Simulation summary

With PBE+D3(BJ), we obtain for trigonal WTaSe₄ (P3̄m1) a formation energy from the elements of -0.67 eV atom⁻¹.
With PBE, we obtain for InSbS4 (Cmmm) a formation energy from the elements of -0.08 eV atom⁻¹.
With vdW-DF-C09, we obtain for orthorhombic Pb₅Mg₃O₈ (Imm2) (remark: doubtful: it relaxed to a cell whose proportions differ from the given one's by over 8%) a formation energy from the elements of -1.64 eV atom⁻¹.
With r2SCAN, we obtain for monoclinic Lu₂GeSiO₇ (Pm) (remark: doubtful: it includes the strain energy of another functional's geometry) a formation energy from the elements of -3.22 eV atom⁻¹.
Calculations on trigonal Sn₂CGe (P3m1) with LDA (remark: doubtful: it includes the strain energy of another functional's geometry) yield a formation energy from the elements of 0.70 eV atom⁻¹.
With PET-OMat-S (machine-learned potential), we obtain for trigonal Cr₅Te₈ (P3̄m1) a formation energy from the elements of -0.21 eV atom⁻¹.
With PBEsol, we obtain for rhombohedral In₇PAs₆ (R3) a formation energy from the elements of -0.20 eV atom⁻¹.
With RPBE, we obtain for Ba2RuTaO6 (Fm-3m) (remark: doubtful: it includes the strain energy of another functional's geometry) a formation energy from the elements of -2.25 eV atom⁻¹.
With PET-OMat-S (machine-learned potential), we obtain for monoclinic Cd₂Au₃Pd₂Si₃ (P2/m) a formation energy from the elements of -0.16 eV atom⁻¹.
Calculations on hexagonal Pt₂SrBaO₆ (P6̄m2) with PBEsol yield a formation energy from the elements of -1.58 eV atom⁻¹.
With MACE-MPA-0+D3(BJ) (machine-learned potential), we obtain for rhombohedral Al₂GaInO₆ (R3) a formation energy from the elements of -2.57 eV atom⁻¹.
With PW91, we obtain for InAlBi2 (Amm2) a formation energy from the elements of 0.09 eV atom⁻¹.
Calculations on rhombohedral Fe₃Co₃LiGe₄ (R3m) with PBE yield a formation energy from the elements of -0.19 eV atom⁻¹.
With r2SCAN, we obtain for InGa2N3 (Imm2) a formation energy from the elements of -0.43 eV atom⁻¹.
Calculations on monoclinic TaHf₂TiO₈ (P2) with PBE (remark: doubtful: it includes the strain energy of another functional's geometry) yield a formation energy from the elements of -3.15 eV atom⁻¹.
With PBE, we obtain for trigonal MgCd₂Br₆ (P3̄m1) a formation energy from the elements of -0.94 eV atom⁻¹.
Calculations on TaNb6C7 (P-6m2) with PET-MAD-S 1.6 (machine-learned potential) yield a formation energy from the elements of -0.34 eV atom⁻¹.
Calculations on Cd4Al6O12S (I-43m) with AM05 yield a formation energy from the elements of -2.30 eV atom⁻¹.
With PBEsol, we obtain for kappa-AlCo₃C (Pm3̄m) a formation energy from the elements of -0.30 eV atom⁻¹.
Calculations on CdGa2SnSb4 (Cm) with PET-OMAD-S (machine-learned potential) yield a formation energy from the elements of -0.04 eV atom⁻¹.
Calculations on hexagonal gallium monosulfide (GaS) (P6̄m2) with PBE+D3(BJ) yield a formation energy from the elements of -0.73 eV atom⁻¹. Measurements on GaS (P63/mmc) find a formation enthalpy of -1.085 eV/atom (298 K).
Calculations on monoclinic NbScSr₄Se₈ (C2/m) with PBEsol (remark: doubtful: it includes the strain energy of another functional's geometry) yield a formation energy from the elements of -1.51 eV atom⁻¹.
With r2SCAN, we obtain for K2NiF4-type VSr₂O₄ a formation energy from the elements of -3.08 eV atom⁻¹.
With r2SCAN, we obtain for B32 GaLi a formation energy from the elements of -0.35 eV atom⁻¹. Experimentally, it has a formation enthalpy of -0.36 eV per atom (by direct reaction calorimetry).
With PBE+D3(BJ), we obtain for trigonal InAsAl₂P₄ (P3m1) a formation energy from the elements of -0.18 eV atom⁻¹.
Calculations on tetragonal RuTiLa₂O₆ (P4/mmm) with LDA yield a formation energy from the elements of -3.08 eV atom⁻¹.
With PBEsol, we obtain for orthorhombic PtHfGe₂ (Pmn2₁) (remark: doubtful: it includes the strain energy of another functional's geometry) a formation energy from the elements of -0.54 eV atom⁻¹.
Calculations on orthorhombic Fe₃Y₃Sb₄ (Fdd2) with PBE yield a formation energy from the elements of -0.46 eV atom⁻¹.
Calculations on monoclinic GaCuCd₄O₆ (P2/m) with SevenNet-l3i5 (machine-learned potential) yield a formation energy from the elements of -0.99 eV atom⁻¹.
With revTPSS, we obtain for hexagonal Mo₂Zr₃Si₃ (P6₃/mcm) a formation energy from the elements of -0.82 eV atom⁻¹.
With SevenNet-l3i5 (machine-learned potential), we obtain for ZrSnS3Se (P3m1) (remark: doubtful: it includes the strain energy of another functional's geometry) a formation energy from the elements of -0.68 eV atom⁻¹.
With LDA, we obtain for monoclinic VTi₃O₈ (P2/m) (remark: doubtful: it includes the strain energy of another functional's geometry) a formation energy from the elements of -3.19 eV atom⁻¹.